When Y3Sb2Se [Immm] is calculated with PET-OMAD-S (machine-learned potential), the bulk modulus K is 69 GPa.

We ran LDA on LiRuSiTa [F-43m] and found that its effective mass of electrons is 0.33 m0.

When B2CaPt6 [P6/mmm] (P = 3 GPa) is calculated with r2SCAN, the unit cell dimension a is 5.528 angstrom, the c is 5.464 angstrom, the mass per unit volume is 14.15 g/cm3, the mean nearest-neighbor separation is 2.228 angstrom, the minimum distance from Pt to its nearest neighbors is 2.123 angstrom and the longest Pt–X distance (X = first-shell neighbor) is 2.123 angstrom.

When Br6Li2Ti [P-31m] is calculated with PET-OMAD-S+D3(BJ) (machine-learned potential), the enthalpy of formation is -1.6 eV per atom.

When C12H10Br2CdN2O4 [P-1] is calculated with HSE06+D3, the V/N is 12 Å3/atom.

We ran r2SCAN on C3S2 [Cmce] and found that its effective mass of electrons is 1.36 m0.

We ran PBEsol+DMFT on Al3Ti5 [I4/mcm] and found that its maximum dynamically screened moment of a d shell in the paramagnetic state is 0.388 Bohr magnetons, its highest instantaneous on-site magnetic moment of the d electrons is 1.688 Bohr magnetons and its mass enhancement m*/m is 1.351.

We ran LDA on FePdZr2 [P4/mmm] (120° spin-spiral state) and found that its net magnetization is 0.0 μB/atom.

We ran r2SCAN on In3Al2B3P8 [P222] (-1% biaxial strain in the (010) plane) and found that its calculated band gap Eg is 0.7 eV.

We ran mBJ on FH5Rb2Sn [I4mm] and found that its calculated band gap Eg is 4.7 eV.

When C9H5N [P-1] (under biaxial strain of -1.5% in the (010) plane) is calculated with rVV10, the V/N is 11 Å3/atom. Measurements on unstrained C9H5N (P-1) find a volume of 11.28 Å³/atom (120 K, diffraction).

We ran PBEsol on perovskite KNiF3 [Pm-3m] (-1.5% biaxial strain in the (001) plane) (remark: doubtful) and found that its hole eff. mass (directional harmonic avg.) is 6.898 m0.

When HfFe4Cu [F-43m] is calculated with HSE06, the single-crystal elastic constant C44 is 79.79 GPa, the maximum local spin moment is 2.953 Bohr magnetons, the isotropic Poisson ratio (VRH) is 0.268, the isotropic aggregate VP is 4.885 km/s, the transverse acoustic velocity vT in polycrystalline form is 2.749 km/s and the Debye characteristic temperature from elastic data is 376.0 K.

We ran HSE06 on Mo13Ti3 [Amm2] and found that its calculated band gap Eg is 0.0 eV.

When GeNi7 [Fm-3m] is calculated with PBEsol, the net magnetization is 0.3 μB/atom.

We ran r2SCAN on Al3Ir2Nb [P4/mmm] (keeping the NbNi2Al3 lattice) and found that its single-crystal elastic constant C33 is 378.6 GPa, its single-crystal elastic constant C44 is 186.7 GPa, its isotropic Poisson ratio (VRH) is 0.280, its isotropic aggregate VP is 6.525 km/s, its transverse acoustic velocity vT in polycrystalline form is 3.606 km/s and its Debye characteristic temperature from elastic data is 505.0 K.

We ran PET-OMat-S (machine-learned potential) on Ag2Co2Ni [I4mm] and found that its V/N is 14 Å3/atom.

When MoV11 [Immm] (uniaxial strain ε = +0.75% along [010]) is calculated with HSE06, the DOS near EF (about ±0.4 eV) is 1.185 states/eV per atom.

We ran PBEsol on F6IRb [R-3m] and found that its Debye characteristic temperature from elastic data is 169.0 K.

We ran PBEsol on Co3Pd5 [P2/m] (remark: not the ground state) and found that its enthalpy of formation is 0.2 eV per atom.

We ran r2SCAN+rVV10 on BiInS2 [R-3m] (under biaxial strain of +1.6% in the (0001) plane) and found that its DOS near EF (about ±0.2 eV) is 0.140 states/eV per atom.

We ran PBEsol on BaLaFeTaO6 [I-4] and found that its unit cell dimension a is 5.633 angstrom, its c is 8.142 angstrom, its mass per unit volume is 7.830 g/cm3, its mean nearest-neighbor separation is 2.120 angstrom, its minimum distance from O to its nearest neighbors is 1.993 angstrom and its longest O–X distance (X = first-shell neighbor) is 2.081 angstrom.

When BGe2Mn6 [P-62m] is calculated with SevenNet-l3i5 (machine-learned potential) (remark: doubtful: it relaxed to a cell whose proportions differ from the given one's by over 8%), the frequency of the lowest Γ-point optical mode (negative values denote imaginary frequencies) is 87.22 cm-1.

When Au2CdGeS4 [Pmn21] (+0.8% biaxial strain in the (100) plane) is calculated with PBEsol, the effective mass of electrons is 0.41 m0.